| compound | symmetry | system | method | remark | volume [Å³ per atom] | observed |
|---|---|---|---|---|---|---|
| Hf4Ni7Ge6 | Im-3m | +4.5% (001) biaxial strain | GGA-PBEsol | - | 14.6 | - |
| InGa4AlP6 | R3 | -1% (0001) biaxial strain | MACE-MPA-0 (machine-learned potential) | - | 21.6 | - |
| SnGeSi | P-3m1 | -0.75% uniaxial strain along [11-20] | GGA-PBEsol | - | 25.3 | - |
| ZrGeO4 | P-4m2 | - | rigid-ion Morse (force field) | - | 10.9 | ZrGeO4 (I41/a): volume 10.41 Å³/atom (diffraction) |
| rock-salt CaS | - | - | revPBE | - | 23.9 | volume 23.03 Å³/atom (diffraction) |
| NaNbO3 | Pna2_1 | -1.5% (001) biaxial strain | PET-OMat-S+D3(BJ) (machine-learned potential) | - | 11.9 | unstrained NaNbO3 (Pbcm): volume 11.89 Å³/atom (diffraction) |
| rock-salt MgS | - | - | MACE-MPA-0 (machine-learned potential) | - | 17.7 | volume 17.61 Å³/atom (diffraction) |
| L12 LuGa3 | - | - | GGA-PBEsol | - | 17.7 | volume 18.11 Å³/atom (diffraction) |
| antiperovskite Fe3NiN | - | - | LDA | doubtful | 9.6 | - |
| GaAlNAs | R3m | - | LDA | - | 16.1 | - |
| Sr2TiRuO6 | P4/mmm | under 4.5 GPa pressure | r²SCAN | - | 11.8 | - |
| YNi4Al8 | I4/mmm | - | GGA-PBE | - | 14.5 | - |